With r2SCAN, we obtain for HfAu4Hg [C2/m] (remark: doubtful: it relaxed to a cell whose proportions differ from the given one's by over 8%; without LO-TO splitting) a highest optical phonon frequency at Γ of 149 1/cm.
Calculations on CuScS2 [R-3m] with r2SCAN yield an E_f of -1.41 eV atom⁻¹.
Calculations on MnGa2SbO8 [Cmmm] (at 10 GPa) with HSEsol yield a net magnetic moment μ of 0.17 μB/atom.
Calculations on CoPtNi2Ag4 [I4mm] with LDA yield an electronic DOS in a window of about ±0.2 eV centered on the Fermi energy of 1.351 states/eV per atom, a spin polarization near EF of -66.50 % and a largest local spin magnetic moment μ_spin of 1.733 μ_B.
Calculations on Fe4Co3 [I4/mmm] (at 16 GPa) with PBEsol yield a volume of 10.3 Å³ per atom.
With HSE06, we obtain for Ni3Ag6InSb [Cm] (+1% uniaxial strain along [010]) a volume of 16.4 Å³ per atom.
With rVV10, we obtain for Cr2TiS6 [C2/m] (-1.5% uniaxial strain along [010]) a volume of 18.1 Å³ per atom.
Calculations on LuYSi2 [Amm2] with HSEsol yield a volume of 20.4 Å³ per atom.
With PBEsol, we obtain for Co2AgCu2 [R-3m] a crystal density of 9.625 g/cm^3, an average nearest-neighbor distance of 2.509 Å, a unit-cell parameter a of 2.573 Å, a c-axis length of 31.85 Å and an average Ag-site bond length (12 nearest neighbors) of 2.650 Å.
Calculations on Ni3CoFe [R3m] (at 8 GPa) with BEEF-vdW yield an electronic DOS in a window of about ±0.2 eV centered on the Fermi energy of 0.999 states/eV per atom, a spin polarization near EF of -68.20 % and a largest local spin magnetic moment μ_spin of 2.475 μ_B.
Calculations on C2H6O6 [P21/c] with rVV10 yield a softest optical mode frequency at q = 0 (negative if unstable) of 65.49 1/cm.
Calculations on NiCo2Fe [P4/mmm] with r2SCAN-L (remark: doubtful: it includes the strain energy of another functional's geometry) yield an E_f of -0.03 eV atom⁻¹.
With PBEsol, we obtain for PdNiSrSi [P-6m2] an electronic DOS in a window of about ±0.2 eV centered on the Fermi energy of 0.550 states/eV per atom.
Calculations on SnCuCl3 [Pm] with SOGGA yield a calculated band-gap energy of 1.87 eV.
With evGW@r2SCAN, we obtain for Bi4Te4SeS [P2/m] (-1.5% uniaxial strain along [010]) a calculated band-gap energy of 0.76 eV.
With rev-vdW-DF2, we obtain for Ti3S4Te2 [P-3m1] (-2.25% biaxial strain in the (0001) plane, other dimensions held) an electronic DOS in a window of about ±0.2 eV centered on the Fermi energy of 0.428 states/eV per atom, an energy relative to the unstrained structure of 11.37 meV/atom and a direction-averaged in-plane stress σip (positive for tension) of -3.597 GPa.
Calculations on La4ZnAg2Ga [R-3m] with SevenNet-l3i5 (machine-learned potential) (remark: without LO-TO splitting) yield a highest optical phonon frequency at Γ of 97 1/cm.
With rev-vdW-DF2+SOC, we obtain for Ni2Co2GeSi [P4mm] a net magnetic moment μ of 0.01 μB/atom.
With r2SCAN, we obtain for Si3Ge4 [C2/m] (at 2 GPa) a calculated band-gap energy of 0.74 eV.
Calculations on Al5ZrC4 [P3m1] with HSE06 yield an E_f of 0.06 eV atom⁻¹.
Calculations on KN3 [R-3m] with rMS-RPBEl yield a volume of 23.2 Å³ per atom. Experiment gives KN3 (I4/mcm) a volume of 16.62 Å³/atom (diffraction).
With AM05, we obtain for BiFeTe [P2_1/c] a calculated band-gap energy of 0.16 eV.
Calculations on Pd5CuCd4 [P4/mmm] with SG4 (remark: doubtful) yield an electronic DOS in a window of about ±0.2 eV centered on the Fermi energy of 0.283 states/eV per atom.
With HISS+SOC, we obtain for zinc-blende MgSe a calculated lowest direct bandgap of 3.931 eV and a reciprocal of the direction-averaged inverse hole effective mass of 0.534 m_e. In the lab, MgSe (F-43m) shows a band gap of 4.0 eV (zincblende).